Calculated properties

With r2SCAN+rVV10, we obtain for Hf3SiO (Cmcm) a calculated band gap of 0.0 eV. With GW (G0W0@r2SCAN), we obtain for orthorhombic Al₅As₃Se₃ (Pmm2) (start: r²SCAN) a calculated band gap of 2.7 eV. With DFT-HSE06, we obtain for monoclinic RbAuSeS₂ (C2/c) a calculated band gap of 2.5 eV. With DFT-r2SCAN, we obtain for orthorhombic ScPtCd (Cmcm) a calculated band gap of 0.0 eV. With DFT-HSE06, we obtain for orthorhombic AgAsS (Pnma) a calculated band gap of 0.6 eV. With DFT-r2SCAN, we obtain for Ag4Zn3Al2 (P-1) a calculated band gap of 0.0 eV. With DFT (LDA), we obtain for orthorhombic ThWSi₂ (Pnma) a calculated band gap of 0.0 eV. Calculations on triclinic CrIr₇N₁₆ (P1) with DFT-HSE06 yield a calculated band gap of 0.0 eV. With DFT-HSE06, we obtain for Bi4Te3S3 (R3m) a calculated band gap of 0.8 eV. As measured, Bi2Te1.5S1.5 (alloy, R-3m) has a band gap of 0.2 eV (ARPES at 10-80 K). With DFT-HSE06, we obtain for half-Heusler FeTiTe a calculated band gap of 2.0 eV. With an optimally tuned hybrid with spin-orbit coupling, we obtain for rhombohedral AgCSO₃F₃ (R-3) a calculated band gap of 7.2 eV. With DFT-HSE06, we obtain for HfTiO4 (P-421m) a calculated band gap of 3.9 eV. In the lab, HfTiO4 (orthorhombic, Pbcn) shows an optical gap of 3.42 eV (film, annealed, indirect allowed transition, XPS Hf:Ti 0.38:0.62, optical absorption). With DFT-r2SCAN, we obtain for tetragonal Mg₅Au₄Zn₄ (I4/m) a calculated band gap of 0.0 eV. Calculations on Hf4ZrN5 (R-3m) with DFT-r2SCAN yield a calculated band gap of 0.0 eV. Calculations on K24Ag7GaF48 (P-1) with DFT-HSE06 yield a calculated band gap of 2.8 eV. With HSE06+D3, we obtain for tetragonal ordered CuIn₀.₅Al₀.₅S₂ (I-4) a calculated band gap of 2.3 eV. Calculations on rhombohedral La₃BiS₆ (R-3) with HSE06 with spin-orbit coupling yield a calculated band gap of 2.3 eV. With DFT-HSE06, we obtain for Ruddlesden-Popper Sr₃Fe₂O₆ a calculated band gap of 3.2 eV. With DFT-HSE06, we obtain for PbTiO4 (Cmmm) a calculated band gap of 2.5 eV. With r2SCAN+rVV10, we obtain for monoclinic Ba₂SiS₄ (P2₁/m) a calculated band gap of 3.5 eV. With DD-RSH-CAM with spin-orbit coupling, we obtain for monoclinic Zr₃SnO₈ (P2) a calculated band gap of 6.4 eV. Calculations on orthorhombic LiInSe₂ (Pna2₁) with an optimally tuned hybrid with spin-orbit coupling yield a calculated band gap of 3.2 eV. Measurements on LiInSe2 (Pna21) find a band gap of 2.86 eV. Calculations on orthorhombic CuZn₃InS₅ (C222₁) with DFT-HSE06 yield a calculated band gap of 2.2 eV. With DFT-HSE06, we obtain for orthorhombic Mg₈ZnN₆ (C222) a calculated band gap of 2.1 eV. Calculations on triclinic ZrZn₁₆Ge₁₅As₈P₂₄ (P1) with r2SCANh yield a calculated band gap of 1.6 eV. Calculations on trigonal Na₂Ba₆Nb₂O₉(PO₄)₂ (P-3m1) with DFT-r2SCAN yield a calculated band gap of 3.7 eV. With DFT-HSE06, we obtain for tetragonal Sr₆Cu₃N₅ (P4₂mc) a calculated band gap of 1.5 eV. With DFT-HSE06, we obtain for triclinic Mg₄Ti₅TaO₁₆ (P1) a calculated band gap of 1.4 eV. Calculations on Mg3SeS2 (P-3m1) with r2SCAN+rVV10 yield a calculated band gap of 2.6 eV. With DFT-HSE06, we obtain for monoclinic HgWO₄ (C2/c) a calculated band gap of 3.7 eV. Calculations on tetragonal LaIrSi₃ (I4mm) with DFT-r2SCAN yield a calculated band gap of 0.0 eV. Measurements on LaIrSi3 (I4mm) find a band gap of 0 eV (a metal, no gap). With DFT-HSE06, we obtain for SrMg2F6 (P-31m) a calculated band gap of 9.4 eV.